First-principles data

compound  space group  system  theory  remark  result  experimental value
NiO (nickel(II) oxide)  No. 166  -  rigid-ion Morse (force field)  -  modulus of rigidity (Hill average) 115.9 GPa; Young's modulus (Voigt–Reuss–Hill average) 289.8 GPa; elastic constant C11 348.3 GPa; elastic constant C12 116.1 GPa; elastic constant C13 115.2 GPa; elastic constant C33 349.0 GPa  shear modulus 89.5 GPa (trigonal, single crystal, 300 K, Hill average from single-crystal constants, ultrasonic pulse), Young's modulus 231.9 GPa (single crystal, 298 K, Voigt-Reuss-Hill average of measured pseudocubic elastic constants)
PbGeSeTe  No. 160  -  SCAN  doubtful: it includes the strain energy of another functional's geometry  heat of formation -0.3 eV/atom  -
Bi₂Ir₂Ba  No. 139  -  DFT (PBEsol)  -  DOS within ~0.2 eV of E_F 0.584 states/eV per atom; unscreened plasma energy averaged over polarisation directions 3.705 eV; in-plane Drude plasma frequency 3.477 eV; c-axis Drude plasma frequency 4.122 eV; direction-averaged resistivity scaling figure of merit (ρ_0λ) 17.56 10⁻¹⁶ Ω m²; product of resistivity and electron mean free path in the ab plane 19.84 10⁻¹⁶ Ω m²  -
AlN (aluminum nitride)  -  uniaxial strain ε = -1.5% along [112̄0]  HSE06@PBE  -  computed lowest direct band-gap energy E_dir 5.652 eV  unstrained AlN (2H, P63mc): band gap 6.2 eV (300 K)
ZnSn₂H₆  No. 139  -  DFT (PBEsol)  without LO-TO splitting  highest phonon wavenumber at q = 0 (without LO–TO splitting) 1620 cm⁻¹  -
Pb2ZrNbO6  P4mm  -  DFT (PBEsol)  -  DOS within ~0.2 eV of E_F 0.306 states/eV per atom  -
C54 TiGe2  Fddd  +1.8% shear strain between [010] and [001]  DFT (PBEsol)  -  DOS within ~0.2 eV of E_F 0.357 states/eV per atom; E_strained − E_unstrained 0.989 meV per atom; tangential stress 1.139 GPa  -
CoPtOSe  No. 160  ε = +3% along [112̄0], all other strain components zero  DFT (PBE)  -  nearest-neighbor distance averaged over all atoms 2.082 angstrom; shortest center-to-vertex distance in the Co coordination polyhedron 2.066 angstrom; distance from Co to its farthest first-shell neighbor 2.263 angstrom  -
YIn3  Pm-3m  on the lattice of YTl3  DFT (PBEsol)  -  bulk modulus 46 GPa  -
Ni₂PtVSi₄  No. 6  -  DFT (PBEsol)  -  net magnetic moment μ 0.1 μ_B/atom  -
Sc₂YLaO₆  No. 164  (101̄0) in-plane biaxial strain of +3%  DFT-LDA  -  computed lowest direct band-gap energy E_dir 2.990 eV  -
Sc3Al5N8  Pm  -  DFT (PBEsol)  -  average of the 4 shortest interatomic distances from the Sc site 2.052 angstrom  -
Sc2BiAlO6  R3  -  MACE-MPA-0 (machine-learned potential)  -  elastic constant C44 60.15 GPa; isotropic Poisson ratio (VRH) 0.326; polycrystalline longitudinal sound velocity 6.430 km s⁻¹; polycrystalline shear wave velocity 3.266 km s⁻¹; Debye temperature derived from elastic moduli 472.5 K  -
WSSe  No. 160  (0001) in-plane biaxial strain of +0.75%  GFN1-xTB (tight binding)  -  atomic volume 18 Å³/atom  -
Ag₂TlI₃  No. 63  -  DFT (PBEsol)  -  lowest Γ-point phonon frequency excluding acoustic modes (imaginary reported as negative) 18.17 cm⁻¹  -
In5AlP6  Pm  +2% biaxial strain in the (001) plane  DFT (PBE)  -  average electron effective mass 0.05 m_0  -
L12-ordered Au₃Fe  -  -  PET-OMat-S (machine-learned potential)  not the ground state; without LO-TO splitting  highest phonon wavenumber at q = 0 (without LO–TO splitting) 147 cm⁻¹  -
rhombohedral aluminum carbide  -  +1.6% equibiaxial strain in (0001), other strain components zero  HSE06@PBE  -  computed electronic band gap 2.3 eV  unstrained Al4C3 (R-3m): band gap 2.3 eV (single crystal, optical absorption)
ordered InP₀.₈As₀.₂  No. 119  (001) in-plane biaxial strain of +1.5%  PBE+D4  -  atomic volume 27 Å³/atom  -
rutile HfO2  P42/mnm  -1% uniaxial strain along [100]  DFT (PBEsol)  -  c 3.202 angstrom; density 9.469 g/cm^3; nearest-neighbor distance averaged over all atoms 2.073 angstrom; shortest center-to-vertex distance in the O coordination polyhedron 2.073 angstrom; distance from O to its farthest first-shell neighbor 2.077 angstrom; avg. transverse strain ε_T 0.376 %  unstrained HfO2 (phase not stated): density 10 g/cm³
MgI₂ (magnesium iodide)  No. 166  (0001) in-plane biaxial strain of -1.5%  r²SCAN+rVV10  -  E_strained − E_unstrained 3.225 meV per atom; mean in-plane normal stress in the tension-positive convention -0.996 GPa  -
In₄CdAs₄S  No. 160  -  DFT (PBEsol)  -  atomic volume 28 Å³/atom  -
Chevrel-phase Mo₆NaSe₈  -  (0001) in-plane biaxial strain of -1.2%  GFN1-xTB (tight binding)  -  atomic volume 20 Å³/atom  unstrained Mo6NaSe8 (R-3): volume 20.66 Å³/atom (300 K, diffraction)
Ba3CdF8  Pm  -  DFT (PBEsol)  -  a 6.614 angstrom; cell parameter along the b axis 3.978 angstrom; c 7.526 angstrom; density 5.683 g/cm^3; nearest-neighbor distance averaged over all atoms 2.431 angstrom; ∠(a, c) of the conventional cell 93.57 degrees  -
AlCdCa  No. 189  -  MACE-MPA-0 (machine-learned potential)  -  heat of formation -0.2 eV/atom  -
TaNbP2  Imm2  -  PET-MAD-S 1.6 (machine-learned potential)  -  heat of formation -1.1 eV/atom  -
KLiNb2O6  R3m  +1.6% biaxial strain in the (0001) plane  PET-OMat-S (machine-learned potential)  -  atomic volume 18 Å³/atom  -
Pb₂Se₂VO₈Cl  No. 4  applied [010]–[100] shear of +2.25%  DFT (PBEsol)  doubtful  average electron effective mass 2.07 m_0  -
Ti3VC2N2  Cm  -3.6% biaxial strain in the (001) plane  PW91  -  DOS within ~0.2 eV of E_F 0.417 states/eV per atom; E_strained − E_unstrained 51.28 meV per atom; mean in-plane normal stress in the tension-positive convention -24.95 GPa  -
fluorite-type tin dioxide  -  -  DFT (PBEsol)  -  density 7.663 g/cm^3; nearest-neighbor distance averaged over all atoms 2.197 angstrom; a 5.074 angstrom; average of the 8 shortest interatomic distances from the Sn site 2.197 angstrom  SnO2 (cassiterite, P42/mnm): density 7 g/cm³ (synthetic)
Cd2In3GaO8  R-3m  -  DFT (PBE)  -  heat of formation -1.5 eV/atom  -
YKS₂  No. 166  -  PET-MAD-S 1.6 (machine-learned potential)  -  atomic volume 26 Å³/atom  volume 25.54 Å³/atom (293 K, diffraction)